With PBEsol, we obtain for CoCu3 intermetallic [Cmme] a net magnetic moment μ of 0.4 Bohr magnetons per atom. Calculations on Co2AgTi intermetallic [P-6m2] with optB88-vdW yield a net magnetic moment μ of 0.2 Bohr magnetons per atom. Calculations on BaMn2Sb2 (barium manganese antimonide) [I4/mmm] (+2.4% strain applied along the [110] axis) with r2SCAN (remark: not the ground state) yield a net magnetic moment μ of 1.7 Bohr magnetons per atom. Calculations on Fe2Pt3 [R-3m] (-1% biaxial strain in the (0001) plane) with optB88-vdW yield a net magnetic moment μ of 1.3 Bohr magnetons per atom. Calculations on Ba2LiOsO6 (barium lithium osmium oxide) [Fm-3m] with PW91 (remark: doubtful: the smearing may have much effect on the result) yield a net magnetic moment μ of 0.0 Bohr magnetons per atom. Calculations on MgMnCr4O8 (magnesium manganese chromium oxide) [I-4m2] with PBE+U yield a net magnetic moment μ of 0.4 Bohr magnetons per atom. Calculations on Ca2YV3O8 (calcium yttrium vanadium oxide) [P-1] with PBE+U yield a net magnetic moment μ of 0.4 Bohr magnetons per atom. With r2SCAN, we obtain for Ni3PO4F3 [R3] a net magnetic moment μ of 0.0 Bohr magnetons per atom. Calculations on Mn4Se3Te [Pmm2] with optB88-vdW+U yield a net magnetic moment μ of 0.0 Bohr magnetons per atom. With PBE, we obtain for MnBiTe3 (manganese bismuth telluride) [C2/m] a net magnetic moment μ of 0.0 Bohr magnetons per atom. Calculations on KTl2FeF6 (potassium thallium iron fluoride) [Fm-3m] with r2SCAN yield a net magnetic moment μ of 0.5 Bohr magnetons per atom. Calculations on GdNi5 intermetallic [P6/mmm] (-3% strain applied along the [11-20] axis) with LDA+U yield a net magnetic moment μ of 1.0 Bohr magnetons per atom. Experiment gives unstrained GdNi5 (CaCu5 type, P6/mmm) a saturation moment per atom of 1.02 μB (1.4 K). Calculations on isoferroplatinum (Pt3Fe) with PBEsol (remark: not the ground state) yield a net magnetic moment μ of 1.1 Bohr magnetons per atom. Experiment gives Pt3Fe (disordered, Fm-3m) a saturation moment per atom of 1 μB (disordered by plastic deformation, 24.9 at.% Fe). With LAK, we obtain for Co2CuAl2 intermetallic [R3m] a net magnetic moment μ of 0.7 Bohr magnetons per atom. Calculations on rutile MnF2 [P42/mnm] with HSE03 (remark: not the ground state) yield a net magnetic moment μ of 1.7 Bohr magnetons per atom. Calculations on Co3GaN (cobalt gallium nitride) [Pm-3m] with LDA yield a net magnetic moment μ of 0.4 Bohr magnetons per atom. With r2SCAN+rVV10, we obtain for Co3SeSn2Te [R3m] a net magnetic moment μ of 0.5 Bohr magnetons per atom. With TPSS, we obtain for Sr2TiMnSe6 (strontium titanium manganese selenide) [Fm-3m] a net magnetic moment μ of 0.4 Bohr magnetons per atom. With r2SCAN, we obtain for SrNiSe2O6 [C2/c] a net magnetic moment μ of 0.2 Bohr magnetons per atom. Calculations on Fe4Co3Ni intermetallic [P4/mmm] (under uniaxial strain of +1.5% in the [110] direction, other dimensions fixed) with WC yield a net magnetic moment μ of 2.1 Bohr magnetons per atom. Calculations on K4MgMn3F12 (potassium magnesium manganese fluoride) [Im-3m] with r2SCAN yield a net magnetic moment μ of 0.2 Bohr magnetons per atom. Calculations on Fe3Co2Ni intermetallic [P2/m] ((100) biaxial strain, ε = -1%) with PBE yield a net magnetic moment μ of 2.1 Bohr magnetons per atom. Calculations on RuCo3Ni intermetallic [R3m] with r2SCAN yield a net magnetic moment μ of 1.3 Bohr magnetons per atom. Calculations on Gd2O2Se [P-3m1] (+1.5% uniaxial strain along [0001]) with SCAN yield a net magnetic moment μ of 2.8 Bohr magnetons per atom. Calculations on CoNi6Cu intermetallic [P4/mmm] (+1.6% strain applied along the [001] axis) with r2SCAN yield a net magnetic moment μ of 0.7 Bohr magnetons per atom. Calculations on CuBeCl4 (copper beryllium chloride) [P-4m2] with PBE+D3(BJ) yield a net magnetic moment μ of 0.1 Bohr magnetons per atom. Calculations on Cr2Te3 [R-3] with PBE yield a net magnetic moment μ of 1.2 Bohr magnetons per atom. Measurements on CrTe1.5 (alloy, P-31c) find a saturation moment per atom of 0.72 μB (5 K, magnetisation isotherm). Calculations on FePtNi3 intermetallic [I4mm] with PBE yield a net magnetic moment μ of 1.0 Bohr magnetons per atom. With rSCAN, we obtain for Ti6VSiC4 [P-6m2] a net magnetic moment μ of 0.1 Bohr magnetons per atom. With r2SCAN, we obtain for Co4Al3Si (cobalt aluminum silicide) [R3] (+1.6% (0001) biaxial strain, out-of-plane dimension fixed) a net magnetic moment μ of 0.4 Bohr magnetons per atom. With LDA, we obtain for holmium diboride (HoB2) [P6/mmm] ((0001) biaxial strain, ε = +1%) a net magnetic moment μ of 1.4 Bohr magnetons per atom. Measurements on unstrained HoB2 (P6/mmm) find a saturation moment per atom of 3.003 μB (single crystal, 2 K, SQUID magnetization at 5 T along the easy axis). With r2SCAN, we obtain for Cu2CdSnO4 (copper cadmium tin oxide) [P-3m1] (-3% strain applied along the [1-100] axis) a net magnetic moment μ of 0.0 Bohr magnetons per atom.